Computed values

Mn2FeZn in P4/mmm was studied in DFT-r2SCAN, where its maximum local moment m_max equals 3.64 μ_B, its saturation magnetization equals 2.12 T, its absolute DOS spin polarization at E_F equals 49 % and its energetic preference for ferromagnetism over the lowest-lying alternative ordering equals 12 meV per magnetic atom.

L12 PdAu3 was studied in DFT-r2SCAN, where its ΔE_f equals -0.09 eV per atom. In the lab, PdAu3 (alloy, Fm-3m) shows a formation enthalpy of -32 kJ/mol (298 K, direct reaction calorimetry).

Within DFT-r2SCAN, Ge5RuO12 in Cmmm is found to have a maximum local moment m_max of 1.12 μ_B, a saturation magnetization of 0.00 T and an energetic preference for ferromagnetism over the lowest-lying alternative ordering of -9 meV per magnetic atom.

CoPtGa2O6 in P-1 was studied in r2SCAN+U, where its ΔE_f equals -1.53 eV per atom.

YNiHfN3 in C2/m was studied in DFT-r2SCAN, where its theoretical density equals 8.26 g cm⁻³, its decomposition energy (negative if stable) equals 240 meV/atom, its E_coh per atom equals 6.07 eV per atom and its DOS at E_F equals 0.32 per eV per atom.

Within r2SCAN+rVV10, MnS2 (manganese disulphide) in I-42d is found to have a shear modulus G of 8 GPa and a Young's modulus of 22 GPa.

Within DFT-r2SCAN, Cr4VWS12 in Amm2 is found to have a ΔE_f of -0.78 eV per atom.

Within r2SCAN+U, Lu2CuO4 in I4/mmm is found to have a theoretical density of 9.65 g cm⁻³ and a decomposition energy (negative if stable) of 84 meV/atom.

BaSnGe in P-3m1 (start: HSE06) was studied in G0W0 from HSE06 with spin-orbit coupling, where its G₀W₀ margin of the topological class equals 0.83 eV.

Y2Sc2ZrP3 in Pnma was studied in r2SCAN+rVV10, where its volume equals 20.1 Å³/atom.

CuFeSc2O5 in P-6m2 was studied in r2SCAN+U, where its maximum local moment m_max equals 3.79 μ_B, its saturation magnetization equals 0.00 T and its energetic preference for ferromagnetism over the lowest-lying alternative ordering equals -234 meV per magnetic atom.

beta-boric oxide in Cmc21 (compare: structure) was studied in LDA against the same structure, where its LDA energy above the lower-energy polymorph in the trial report equals -63 meV/atom.

ErFe3N4 in P4/mmm was studied in DFT-r2SCAN, where its theoretical density equals 6.92 g cm⁻³, its decomposition energy (negative if stable) equals 170 meV/atom and its DOS at E_F equals 0.12 per eV per atom.

TcMn4Os5 in P4/mmm was studied in DFT-r2SCAN, where its ΔE_f equals -0.03 eV per atom.

FeCoAl3 in P4mm was studied in DFT-r2SCAN (remark: the magnetic order is undecided), where its maximum local moment m_max equals 1.94 μ_B, its saturation magnetization equals 0.02 T, its absolute DOS spin polarization at E_F equals 61 % and its energetic preference for ferromagnetism over the lowest-lying alternative ordering equals -30.2 meV per magnetic atom.

Within DFT-r2SCAN, CeTiGe2 in P21/m is found to have a ΔE_f of -0.71 eV per atom.